Calculated properties

r2SCAN meta-GGA run on FeAl₁₂ [#204] finished: atomic volume = 15.6 Å^3/atom
r2SCAN meta-GGA run on Hf₄InC₂Bi [#187] finished: atomic volume = 17.8 Å^3/atom
EAM (force field) run on Ti₃Pd₄ [#139] finished: atomic volume = 16.5 Å^3/atom
PET-OMat-S (machine-learned potential) run on VCo₂Pb [#225] finished: atomic volume = 14.4 Å^3/atom
DFT-LDA run on SnTe [#139] finished: atomic volume = 30.6 Å^3/atom [observed: SnTe (Fm-3m): volume 31.11 Å³/atom (diffraction)]
HSE06 hybrid DFT run on NaAlSe2 [I-42d], -0.8% uniaxial strain along [110] finished: atomic volume = 26.4 Å^3/atom [observed: unstrained NaAlSe2 (C2/c): volume 24.88 Å³/atom (diffraction)]
HSE12 run on Rh₂PbAs [#26] finished: atomic volume = 17.7 Å^3/atom
GGA-PBEsol run on PtAuAs2 [P-3m1] finished: atomic volume = 18.9 Å^3/atom